First-principles data

* rhombohedral Ga₄CdSb₄Se [R3m]: HSE06+D3 total magnetic moment per atom 0.00 μB per atom
* WBSe2S [P3m1], carriers: holes: PBEsol, with HSE06's band energies acoustic-phonon contribution to the hole resistivity, to the nearest 5% 60 %, m*_DOS,h (HSE06 bands) 0.59 m_e
* spinel zinc gallate, temperature: 300: Boltzmann equation in r2SCAN orientation-averaged phonon thermal conductivity at 300 K from r²SCAN Boltzmann transport calculations 23.80 W/m-K, lattice thermal conductivity along the least conductive direction at 300 K (r2SCAN) 23.8 W/m-K, anisotropy factor κ_lat(max)/κ_lat(min) at T = 300 K from the BTE with the r2SCAN meta-GGA 1.00, mean relative phonon linewidth at 300 K (BTE, r2SCAN) 1.55 %, relative coherence contribution to the lattice thermal conductivity at 300 K (BTE, r2SCAN) 3.29 % [measured: thermal conductivity 19.46 W/(m K) (polycrystal, 295 K)]
* tetragonal Bi₈Sn₂CuIr₄Co₅Zr₁₀ [P-4], temperature: 900, bands: hse06, carriers: electrons, doping: 19: perturbation theory (r2SCAN) optical dielectric constant (AMSET input) 19.0